## monoclinic dirubidium molybdate, uniaxial strain ∥ [100]: +1.5%
GGA-PBEsol results
volume: 20.0 Å³ per atom
observed: unstrained Rb2MoO4 (C2/m): volume = 20.24 Å³/atom (diffraction)

## Au4InAg [R3, #146], under biaxial strain of +2% in the (0001) plane
SevenNet-l3i5 (machine-learned potential) results
volume: 18.9 Å³ per atom

## Ga2B3N3As2 [Cm, #8], pressurized to 6 GPa
MACE-MPA-0 (machine-learned potential) results
volume: 10.8 Å³ per atom

## WNb3Se7Te [P3m1, #156], under biaxial strain of +0.75% in the (0001) plane
r2SCAN+D3(BJ) results
volume: 22.6 Å³ per atom